## monoclinic Li2VCrO4 (C2/m, no. 12), [001] axis strained uniaxially by -1.5%
PBE results
calculated band gap: 0.00 eV

## orthorhombic Ni4SiGe3 (Pmn21, no. 31), [001] axis strained uniaxially by -1.5%
LDA results
calculated band gap: 0.00 eV

## tetragonal Cu2InGaSe4 (I-4, no. 82), [001] axis strained uniaxially by +4.5%
HSE03 results
calculated band gap: 0.71 eV

## rock-salt scandium nitride (Fm-3m, no. 225), at the lattice parameters of HfN
rev-vdW-DF2 results
calculated band gap: 0.00 eV
expt.: unstrained ScN (Fm-3m): band gap = 0.9 eV

## hexagonal BN (boron nitride) (P-6m2, no. 187), (0001) biaxial strain, ε = -1.5%
HSE06@PBE results
calculated band gap: 5.71 eV
expt.: unstrained BN (P-6m2): optical gap = 6.04 eV (deep-UV cryogenic micro-photoluminescence of the exciton)

## trigonal TlAlPAs (P3m1, no. 156)
RPBE results
calculated band gap: 0.00 eV

## Sb2SeTe2, atomically thin sheet
HSEsol results
calculated band gap: 0.90 eV

## rhombohedral Ga2SeS (R3m, no. 160)
GW (G0W0 from PBE) results
calculated band gap: 2.06 eV